Computed values

* SiO₂ (silica) [P6₃22, No. 182], -1.2% biaxial strain parallel to (10-10): PBE atomic volume 15.9 Å^3/atom [lab value: unstrained SiO2 (P3121): volume 12.56 Å³/atom (diffraction)]
* hexagonal Laves phase NbFe₂, -4.5% biaxial strain parallel to (0001): PBEsol (remark: doubtful) atomic volume 11.8 Å^3/atom
* ordered Ga₀.₇₅Al₀.₂₅N [Cm, No. 8]: PBEsol atomic volume 11.1 Å^3/atom
* ordered LiZn₀.₂₅Cd₀.₇₅As [P-43m, No. 215], under 6 GPa pressure: PBE atomic volume 18.4 Å^3/atom
* TiGe [F-43m, No. 216]: PBE atomic volume 24.9 Å^3/atom
* Tl2As2SnS6 [P-3], +0.5% uniaxial strain along [0001]: MACE-MPA-0 (machine-learned potential) atomic volume 27.3 Å^3/atom [lab value: unstrained Tl2As2SnS6 (P-3): volume 25.17 Å³/atom (diffraction)]
* BaSr₂Sn₃O₉ [P4/mmm, No. 123]: LDA atomic volume 13.4 Å^3/atom
* LiMo2O4 [Fd-3m]: MACE-MPA-0 (machine-learned potential) atomic volume 13.1 Å^3/atom